Simulation summary

Within SevenNet-0+D3(BJ) (machine-learned potential), LuGaO3 (space group C2/m, no. 12) is found to have a compression modulus of 134 GPa.

Within r2SCAN meta-GGA, AlP (aluminum phosphide) (space group F-43m, no. 216) (at the lattice parameters of AlAs) is found to have a compression modulus of 56 GPa. Experiment gives unstrained AlP (F-43m) a bulk modulus of 95 GPa.

SnGeBi2Te5 (space group R3m, no. 160) was studied in optB88-vdW, where its compression modulus equals 28 GPa.

Within PET-OMat-S (machine-learned potential), NiRu3Al3 (space group Cm) is found to have a compression modulus of 193 GPa.

Within r2SCAN meta-GGA, Hg2SeTe (space group R3m) is found to have a compression modulus of 44 GPa.

NaInW2O8 (sodium indium tungstate) (space group I-4, no. 82) was studied in PET-MAD-S 1.6 (machine-learned potential), where its compression modulus equals 98 GPa.

Within MEAM (force field), CoFeNi (space group I4mm, no. 107) is found to have a compression modulus of 193 GPa. As measured, CoFeNi (alloy, Fm-3m) has a bulk modulus of 177 GPa (from single-crystal sound velocities).

PbTiBa2O6 (space group P4/mmm, no. 123) was studied in SevenNet-0 (machine-learned potential), where its compression modulus equals 121 GPa.